First-principles data

Crystal	Symmetry	Method	Remark	Computed band gap Eg [eV]	lab value
monoclinic GaSbSe	P2/m	r2SCAN+rVV10	-	0.52	-
marcasite-type RuSb2	Pnnm	hybrid DFT (HSE06)	-	0.49	band gap = 0.29 eV (marcasite, single crystal, electrical resistivity)
monoclinic CsCuZnTiS4	Pc	HSEsol	-	3.01	-
orthorhombic Li2PbSe3	Cmc21	hybrid DFT (HSE06)	-	1.58	-
orthorhombic CdZn5Se3S3	Pmm2	hybrid DFT (HSE06)	-	2.12	-
orthorhombic Si3As2Se8	Pccm	rev-vdW-DF2	-	0.00	-
trigonal W2AsTe4	P-3m1	hybrid DFT (HSE06)	-	1.19	-
cubic ScZr6NbN8	Fm-3m	DFT (PBEsol)	-	0.00	-
tetragonal ZnMnS2	I-42d	hybrid DFT (HSE06)	-	3.59	-
monoclinic GaAlF6	C2/m	hybrid DFT (HSE06)	-	8.78	-
monoclinic Sr4Dy4AgCu2AuTe6Se6	Pm	hybrid DFT (HSE06)	4f levels left out	1.09	-
orthorhombic InTaS3	Pnma	hybrid DFT (HSE06)	-	0.24	-
rhombohedral Li3SnSb3Te7	R3	hybrid DFT (HSE06)	-	0.82	-
BSe	R3m	HSE06+D3	-	2.43	-
PdPtSe3	P2/c	hybrid DFT (HSE06)	-	0.00	-
BiIn2Te4	I4/m	hybrid DFT (HSE06)	-	0.95	-
cubic CsGaCl3	Fm-3m	hybrid DFT (HSE06)	-	2.32	-
tetragonal Li2SrTiS4	I-42m	hybrid DFT (HSE06)	-	2.93	-
NaAsSe2	Cc	r2SCAN+rVV10	-	1.26	NaAsSe2 (gamma, monoclinic Pc): band gap = 1.87 eV (powder, 300 K, diffuse reflectance)
NaCl-type SnSe	-	HSE06 with spin-orbit coupling	-	0.20	SnSe (orthorhombic Pnma layered): band gap = 0.86 eV (300 K, earlier reports)
TlAlP2	I-42d	DFT (r2SCAN)	-	1.33	-
MgAl2S4	Fd-3m	hybrid DFT (HSE06)	-	3.50	MgAl2S4 (Pnma): band gap = 4.14 eV (single crystal, 300 K, optical energy gap)
hexagonal Fe5O4S	P63/mmc	hybrid DFT (HSE06)	-	1.98	-
orthorhombic CaCoRh2O5	Cmcm	r2SCAN+U	-	1.18	-